Simulation summary

SnSi3 (space group P-4m2), As substituting for Si (next to 2 Si and 2 Sn), 1 in 24 | PBE | unit-cell edge length a 4.075 Å | length of lattice vector c 5.787 Å | mean distance between the dopant and its 4 nearest neighbours 2.593 Å | volume change per atom 0.545 %
SnGeSi (space group C2) | PBEsol | unit-cell edge length a 7.184 Å | b lattice parameter 12.50 Å | length of lattice vector c 4.104 Å | D_calc 4.818 g/cm³ | mean nearest-neighbor separation 2.468 Å | average distance from Sn to its 4 nearest neighbors 2.688 Å
BiSb5Se3Te6 (space group Cm) | PBE+D3(BJ) | unit-cell edge length a 19.76 Å | b lattice parameter 4.206 Å | length of lattice vector c 13.80 Å | D_calc 6.708 g/cm³ | mean nearest-neighbor separation 2.988 Å | cell angle beta (conventional cell) 128.2 degrees
Ge3Si7 (space group Imm2), As substituting for Si (site 2 of 4), 2.86% As | PBEsol | unit-cell edge length a 3.899 Å | b lattice parameter 19.50 Å | length of lattice vector c 5.498 Å | mean distance between the dopant and its 4 nearest neighbours 2.463 Å | volume change per atom 0.007 %
gallium dichloride (space group Pnna) | PBEsol | unit-cell edge length a 7.080 Å | b lattice parameter 9.462 Å | length of lattice vector c 9.496 Å | D_calc 2.937 g/cm³ | mean nearest-neighbor separation 2.332 Å | minimum nearest-neighbour distance 2.190 Å [experiment: a = 7.223, b = 9.721, c = 9.542 Å (diffraction, on the paper's own axes), density 2.74 g/cm³ (orthorhombic, 298 K)]
AlAsGaSb (space group P3m1) | PBE | unit-cell edge length a 4.210 Å | length of lattice vector c 6.951 Å | D_calc 4.567 g/cm³ | mean nearest-neighbor separation 2.544 Å | average distance from As to its 4 nearest neighbors 2.533 Å
BiSb3S3Te3 (space group Cm) | PBE+D3(BJ) | unit-cell edge length a 7.127 Å | b lattice parameter 4.114 Å | length of lattice vector c 19.12 Å
MoSe4W (space group Pm) | PBE+D3(BJ) | unit-cell edge length a 5.691 Å | b lattice parameter 3.285 Å | length of lattice vector c 6.630 Å | D_calc 8.327 g/cm³ | mean nearest-neighbor separation 2.531 Å | cell angle beta (conventional cell) 106.6 degrees
Ga2In3Sb5 (space group R3m) | PBEsol | unit-cell edge length a 4.499 Å | length of lattice vector c 55.15 Å
N4Ti3Zr (space group Cmmm) | PBE | unit-cell edge length a 6.139 Å | b lattice parameter 8.691 Å | length of lattice vector c 3.076 Å
HgS2Zn (space group P3m1) | r2SCAN | unit-cell edge length a 3.970 Å | length of lattice vector c 19.88 Å
BiClO2Sr (space group Cmcm), Se_Cl, x_Se = 16.7% | r2SCAN | unit-cell edge length a 5.723 Å | b lattice parameter 12.56 Å | length of lattice vector c 5.622 Å | mean distance between the dopant and its 16 nearest neighbours 3.596 Å | volume change per atom 0.799 %
Ga3Sb2P (space group Imm2), Te substituting for P, 20% Te | r2SCAN | unit-cell edge length a 4.288 Å | b lattice parameter 12.57 Å | length of lattice vector c 5.894 Å | mean distance between the dopant and its 4 nearest neighbours 2.725 Å | volume change per atom 3.181 %
Cd2Se2TeZn (space group P3m1), Bi_Se (next to 4 Cd), x_Bi = 12.5% | r2SCAN | unit-cell edge length a 4.343 Å | length of lattice vector c 10.81 Å | mean distance between the dopant and its 4 nearest neighbours 2.839 Å | volume change per atom 2.248 %
Te4TiZn (space group P2/m) | PBEsol | unit-cell edge length a 5.807 Å | b lattice parameter 3.816 Å | length of lattice vector c 7.400 Å | D_calc 6.363 g/cm³ | mean nearest-neighbor separation 2.715 Å | cell angle beta (conventional cell) 97.06 degrees
PbS2Se2Ti (space group P3m1) | rev-vdW-DF2 | unit-cell edge length a 3.683 Å | length of lattice vector c 11.88 Å
NbSe2Te2W (space group P-6m2), P_Se, 1-in-8 replacement | PBE+D3(BJ) | unit-cell edge length a 3.400 Å | length of lattice vector c 13.30 Å | mean distance between the dopant and its 3 nearest neighbours 2.443 Å | volume change per atom -1.525 %
GeO4Sn (space group P-421m) | PBE | unit-cell edge length a 4.660 Å | length of lattice vector c 6.163 Å | D_calc 6.337 g/cm³ | mean nearest-neighbor separation 1.946 Å | minimum nearest-neighbour distance 1.922 Å
Ba2O6RuTi (space group P4/mmm), H_O (next to 1 Ru and 1 Ti), x_H = 8.33% | PBEsol | unit-cell edge length a 3.970 Å | length of lattice vector c 8.012 Å | mean distance between the dopant and its 2 nearest neighbours 2.094 Å | volume change per atom 1.230 %
6R-lead iodide | PBE+D3(BJ) | unit-cell edge length a 4.550 Å | length of lattice vector c 21.16 Å | D_calc 6.054 g/cm³ | mean nearest-neighbor separation 3.238 Å | mean interlayer distance 7.053 Å [experiment: a = 4.557, c = 20.937 Å (diffraction); PbI2 (2H, P-3m1): density 6.16 g/cm³]
GeSb2Te4, sheet | PBEsol | unit-cell edge length a 4.206 Å | thickness between the outermost atoms 10.73 Å
MgO6Sn2Zn (space group R3), Al_Sn (site 2 of 2), 1-in-8 replacement | PBE | unit-cell edge length a 5.309 Å | length of lattice vector c 14.25 Å | mean distance between the dopant and its 6 nearest neighbours 1.963 Å | volume change per atom -1.900 %
rock-salt hafnium nitride, S_N, x_S = 12.5% | PBE | unit-cell edge length a 4.641 Å | mean distance between the dopant and its 6 nearest neighbours 2.482 Å | volume change per atom 6.248 %
Se8Sn3Ta, Sb_Sn (site 1 of 2) in a sheet, 1-in-6 replacement | r2SCAN | unit-cell edge length a 6.685 Å | b lattice parameter 7.650 Å | thickness between the outermost atoms 3.453 Å | mean distance between the dopant and its 6 nearest neighbours 2.812 Å | relative change in area per atom 0.537 %